Calculated properties

crystal	space group	functional	result	measured
MgCd2O3	Cmc21	DFT-HSE06	calculated least direct gap 2.28 eV; calculated band gap with spin-orbit coupling 2.27 eV	-
SrGa2O4	P21/c	DFT-HSE06	calculated least direct gap 4.92 eV; calculated band gap with spin-orbit coupling 4.92 eV; density 4.77 g/cm³; energy above competing phases -12 meV/atom	SrGa2O4 (phase not stated): optical gap = 4.7 eV (optical absorption)
KNb3Cl8	P3m1	DFT-HSE06	calculated least direct gap 1.77 eV	-
kesterite-type Cu2ZnSnSe4	-	DFT-HSE06	calculated least direct gap 0.88 eV; calculated band gap with spin-orbit coupling 0.81 eV; density 5.54 g/cm³; energy above competing phases -13 meV/atom	band gap = 1.0 eV (kesterite, approximate value), band gap = 0.98 eV (powder, diffuse reflectance), density = 5.689 g/cm³ (tetragonal)
Li3InTe3	Cmc21	DFT-HSE06	calculated least direct gap 2.55 eV; calculated band gap with spin-orbit coupling 2.05 eV	-
Ac2TeSe2	I-42d	DFT-r2SCAN	calculated least direct gap 1.88 eV	-
CaAgMg2GaTe5	C2221	DFT-HSE06	calculated least direct gap 2.11 eV; calculated band gap with spin-orbit coupling 1.89 eV	-
Sr10AgO2(PO4)6	P-3	DFT-HSE06	calculated least direct gap 1.46 eV	-